DFT results

Mg4Ni2PtO8 (C2/m)
functional: r²SCAN+U
max. atomic moment: 1.70 μB
μ_0M_s: 0.00 T
min(E_non-FM) − EFM: -3.4 meV per magnetic atom

Na4MoO8S (F222, orthorhombic)
functional: DFT (r2SCAN)
magnetization M: 0.0 μB/atom

FeO (Immm, orthorhombic)
functional: r²SCAN+U+rVV10
volume per atom: 10 Å³/atom
lab value: FeO (R-3m): volume 10.04 Å³/atom (12 K, diffraction)

NaKSeF6 (P312, trigonal)
functional: r²SCAN+rVV10
rigidity modulus: 10 GPa
elastic modulus: 26 GPa

Heusler AlTiPd2
functional: DFT (r2SCAN)
rigidity modulus: 32 GPa
elastic modulus: 91 GPa

Pt2SrAs2 (P4/nmm, tetragonal)
functional: DFT-PBE
rigidity modulus: 21 GPa
elastic modulus: 59 GPa

C2HO2NS2 (P21/c)
functional: r²SCAN+D4
computed Eg: 3.3 eV

VLi2S2 (P-3m1, trigonal)
functional: r²SCAN+rVV10
volume per atom: 15 Å³/atom

La3PbSe3 (C2, monoclinic)
functional: r²SCAN+rVV10
volumetric mass density: 7.21 g/cm³
E_compound − E_competing phases: 45 meV per atom
cohesive energy (E_coh): 5.34 eV atom⁻¹

V2CrB2 (P4/mbm)
functional: DFT (r2SCAN)
volume per atom: 9 Å³/atom

Co5Pd4H (I4/mmm), double counting: fixed, kelvin: 600
functional: PBEsol+DMFT at 600 K with a fixed double counting, paramagnetic
paramagnetic DMFT band gap: 0.0 eV
effective mass enhancement from dynamical mean-field theory: 4.4
DMFT Sommerfeld coefficient per mole of formula units: 311.1 mJ/(mol K²)
largest dynamically screened local magnetic moment along a single axis in the paramagnetic phase (DMFT): 1.7 μB
largest single-axis instantaneous local moment from dynamical mean-field theory: 1.88 μB

Mo2VAlO6 (R3, rhombohedral)
functional: r²SCAN+U
volume per atom: 11 Å³/atom

RhLaSi (P4/nmm, tetragonal)
functional: r²SCAN+rVV10
max. atomic moment: 0.06 μB
μ_0M_s: 0.03 T
modulus of the electron spin polarization P(EF): 70 %
min(E_non-FM) − EFM: 5 meV per magnetic atom

CoFeO5As (C2/c, monoclinic)
functional: PBE0
PBE0 band gap: 3.68 eV

TaNbSe (P4/nmm)
functional: optB86b-vdW
volumetric mass density: 10.42 g/cm³
density of states at the Fermi energy: 0.603 per eV per atom

Pd4InSb12 (Im-3)
functional: DFT (r2SCAN)
magnetization M: 0.0 μB/atom